[PBE] Ba2HfZrO6 (P4/mmm): calculated energy band gap = 3.24 eV
[r2SCAN0] Sn3PbO4 (Cm): calculated energy band gap = 3.02 eV
[HSE06@PBE] tetragonal O₂PbSn (No. 99), +2% [001] uniaxial strain, lateral dimensions fixed: calculated energy band gap = 1.22 eV
[HSE06] orthorhombic BaO₆PbTi₂ (No. 25): calculated energy band gap = 3.25 eV
[r2SCAN] C3Si (P3m1): calculated energy band gap = 1.64 eV
[rSCAN] Ti2MoW3Al10 (P4mm): calculated energy band gap = 0.00 eV
[PBE] hexagonal MoNi₂ (No. 194): calculated energy band gap = 0.00 eV
[r2SCAN+D3(BJ)] rhombohedral Bi₈Se₉ (No. 166): calculated energy band gap = 0.00 eV
[HSE06@PBE] Ge2SSe (P1): calculated energy band gap = 1.58 eV; vs expt.: Ge2SSe (alloy, Pnma): band gap 1.38 eV (polarised absorption and photoreflectance)
[HSE06@PBE] tetragonal Ge₂N₄Si (No. 122), (001) biaxial strain, ε_∥ = -3.6%, ε_⊥ = 0: calculated energy band gap = 4.74 eV
[HSE06@PBE] trigonal AlGa₅Sb₆ (No. 156): calculated energy band gap = 0.72 eV
[r2SCAN] tetragonal Bi₃K₅Sr₂ (No. 139), with the lattice vectors of Rb₅Sr₂Bi₃: calculated energy band gap = 0.24 eV
[r2SCAN] monoclinic Si₄TiWZr₂ (No. 6), uniaxial strain ε = -0.8% along [100]: calculated energy band gap = 0.00 eV
[PBEsol] SSe₅Sn₃, 2D form, ε_biax = +3% in plane: calculated energy band gap = 0.94 eV
[HSE06@PBE] zincblende InP, under +1.2% shear between [110] and [001]: calculated energy band gap = 1.04 eV; vs expt.: unstrained InP (sphalerite, F-43m): band gap 1.35 eV (at Γ)
[optB86b-vdW] monoclinic ordered Sb₂S₁.₅Te₁.₅ (No. 12), (001)-plane biaxial strain: +2%: calculated energy band gap = 0.00 eV